Simulation summary

* In2AlP3 (space group P3m1, trigonal), on the lattice of In2AlAs3: PBE theoretical lowest direct bandgap 0.370 eV
* GeHf5N8 (space group R-3m, rhombohedral): PET-MAD-S 1.6 (machine-learned potential) (remark: without LO-TO splitting) highest phonon wavenumber at q = 0 (without LO–TO splitting) 836 1/cm
* NaAuRe2O8 (space group I-4, tetragonal), at 1.5 GPa: PBEsol lattice constant a 5.315 Å, c lattice constant 11.23 Å, density 7.538 g/cm³, nearest-neighbor distance averaged over all atoms 1.857 Å, shortest Na nearest-neighbour distance 2.431 Å, d_max from Na to its first coordination shell 2.583 Å
* Ta2GeSi3 (space group Amm2, orthorhombic): PBEsol mean atomic volume 14.8 Å³ per atom
* PtSb2 (space group P-3m1): LDA (remark: without LO-TO splitting) highest phonon wavenumber at q = 0 (without LO–TO splitting) 156 1/cm; vs expt.: PtSb2 (Pa-3): highest zone-centre phonon = 202 cm⁻¹ (single crystal, 295 K, far-infrared reflectivity)
* Ga5AlN6 (space group R3, rhombohedral): r2SCAN mean atomic volume 11.3 Å³ per atom
* Hg2STe (space group P3m1, trigonal), +2% biaxial strain in the (0001) plane: Stillinger-Weber (force field) strain energy 5.471 meV atom⁻¹, average in-plane normal stress (+ tensile, − compressive) 1.537 GPa
* SnSi5C6 (space group P3m1, trigonal), -2.4% biaxial strain in the (0001) plane: PBE lattice constant a 3.100 Å, c lattice constant 15.76 Å, density 4.191 g/cm³, nearest-neighbor distance averaged over all atoms 1.898 Å, shortest C nearest-neighbour distance 1.841 Å, d_max from C to its first coordination shell 2.041 Å
* ZnO, sheet, +3% biaxial strain in its plane: PBE+D4+U strain energy 33.99 meV atom⁻¹, mean in-plane stress (σxx + σyy)/2 (negative in compression) 4.412 N/m
* ZrTi2VS8 (space group P2/m): PBE total magnetic moment per atom 0.08 μB/atom
* Re4S5Se3 (space group P3m1, trigonal): optB88-vdW theoretical E_gap 0.00 eV
* Cr2SbTe (space group P-6m2, hexagonal): LDA density of states within about 0.2 eV of the Fermi energy 0.632 states/eV per atom, ⟨vF⟩ 3.311 10⁵ m/s, DOS spin polarization near EF 33.99 %, largest atomic spin magnetic moment 3.157 Bohr magnetons
* Au2BiGaO4 (space group P-3m1, trigonal): LDA (remark: doubtful: the gap is so narrow that the bands may be crossed or inverted) theoretical E_gap 0.13 eV
* Na3NbO8 (space group I-42m, tetragonal), +2% biaxial strain in the (001) plane: PBE (remark: doubtful) mh* (harmonic average over directions) 5.930 m_0
* hcp Co (space group P63/mmc, hexagonal), at 10 GPa: LDA total magnetic moment per atom 1.50 μB/atom; vs expt.: Co (P63/mmc) at ambient pressure: saturation moment per atom = 1.715 μB (single crystal, Magnetic balance from -183 degC up)
* GaAl2Sb3 (space group Imm2, orthorhombic): PBEsol theoretical lowest direct bandgap 0.894 eV
* SiSbAsO7 (space group P63): rev-vdW-DF2 mh* (harmonic average over directions) 2.864 m_0
* SiSn (space group P63/mmc, hexagonal): PBE density of states within about 0.2 eV of the Fermi energy 0.524 states/eV per atom, ⟨vF⟩ 10.51 10⁵ m/s
* OsO4 (space group C2/c, monoclinic): r²SCAN+D3(BJ) density 5.585 g/cm³, lattice constant a 9.237 Å, length of lattice vector b 4.365 Å, c lattice constant 8.387 Å, cell angle beta (conventional cell) 116.6 degrees; vs expt.: density = 5.1 g/cm³ (monoclinic, calculated from X-ray cell, X-ray diffraction)
* 24R-SiC (space group R3m), +0.75% uniaxial strain along [11-20]: PBE mh* (harmonic average over directions) 0.630 m_0, strain energy 0.776 meV atom⁻¹, σ_uniaxial (tensile > 0) 3.359 GPa; vs expt.: unstrained SiC (α, hexagonal, P63mc): hole mass = 1 m_e
* RuCoNi (space group I4mm): LAK (remark: doubtful) total magnetic moment per atom 1.36 μB/atom
* Ti2Te3S, isolated sheet: WC density of states within about 0.2 eV of the Fermi energy 0.622 states/eV per atom
* Ta2O5 (space group Cmmm, orthorhombic), +1.5% uniaxial strain along [001]: HSE06@PBE theoretical E_gap 3.87 eV; vs expt.: unstrained Ta2O5 (phase not stated): band gap = 4.2 eV (300 K)
* GeBi2S4 (space group R-3m, rhombohedral): LDA (remark: doubtful: it relaxed to a cell whose proportions differ from the given one's by over 8%) bulk modulus K 58 GPa